First-principles data

rhombohedral ordered InTe0.5S0.5 [R-3m]; SevenNet-0 (machine-learned potential); volume per atom: 27.3 A^3/atom
orthorhombic strontium zirconate [Pnma], +1.5% [010] uniaxial strain; PET-OMat-S+D3(BJ) (machine-learned potential); volume per atom: 14.0 A^3/atom; vs measured: unstrained SrZrO3 (Pnma): volume = 13.79 Å³/atom (diffraction)